DFT results

As measured, HfTe5 (Cmcm) has a volume of 32.95 Å³/atom (diffraction). Calculations on HfTe5 (space group Cmcm) with optB86b-vdW yield a volume of 33 Å^3/atom.

With DFT (r2SCAN), we obtain for Nb₆O(100) (space group P4₂/mnm) a work function Φ of 4.4 eV.

With r²SCAN+U, we obtain for Mg₂MoO₄ (space group P4₁22) (element: O) a surface oxygen vacancy formation energy of 4.42 eV.

Calculations on Ti6PdAu (space group F4132) with DFT (r2SCAN) yield a volume of 16 Å^3/atom.

With RPBE, we obtain for ScZrBi₂(101̄4) (space group R3̄m) a DFT-RPBE adsorption energy E_ads of N of -0.43 eV.

With DFT (r2SCAN), we obtain for RbNb₂O₄(010) (space group Amm2) a γ_surf of 1.0 J/m².

With r²SCAN+rVV10, we obtain for SrSnAs (space group P4/nmm) a weighted surface energy of the Wulff shape of 0.49 J/m², a relative area of the most exposed facet family in the Wulff construction of 64 %, a flatness of the equilibrium crystal shape of 1.13, a Wulff shape elongation of 1, a Wulff shape sphericity Ψ of 0.80 and a ΔEf (5 nm particle) of -0.771 eV/atom.

With a fit to the RPA's screening (on r²SCAN's bands), we obtain for PbPtTeO6 (space group P-31c) a screening parameter μ of 1.32 Å⁻¹.